DFT results

At the MACE-MPA-0 (machine-learned potential) level, monoclinic hafnium zirconium titanium nitride Hf<sub>3</sub>Zr<sub>2</sub>TiN<sub>6</sub> (Cm) shows a volume of 12 Å³ per atom.
According to PBE, monoclinic indium gallium nitride In<sub>2</sub>Ga<sub>3</sub>N<sub>5</sub> (C2) has a volume of 13 Å³ per atom.
At the PBE level, tetragonal potassium tantalum niobium oxide K<sub>3</sub>Ta<sub>2</sub>NbO<sub>9</sub> (P4/mmm) shows a volume of 13 Å³ per atom.
At the PET-OMat-S (machine-learned potential) level, NaLiNb2O6 (R3) (-1% biaxial strain in the (11-20) plane) shows a volume of 12 Å³ per atom.
As measured, ZnS (P63mc) has a volume of 19.76 Å³/atom (10-layer polytype, diffraction). According to PBE, 10H-ZnS has a volume of 20 Å³ per atom.
At the AM05 level, rhombohedral zirconium titanium nitride Zr<sub>2</sub>Ti<sub>3</sub>N<sub>5</sub> (R-3m) ((0001) biaxial strain, ε = -1%) shows a volume of 10 Å³ per atom.
At the PET-OMAD-S (machine-learned potential) level, rhombohedral silver tantalum nitride AgTaN<sub>2</sub> (R-3m) shows a volume of 12 Å³ per atom.
According to WC, tetragonal intermetallic PtCu (P4/mmm) has a volume of 13 Å³ per atom.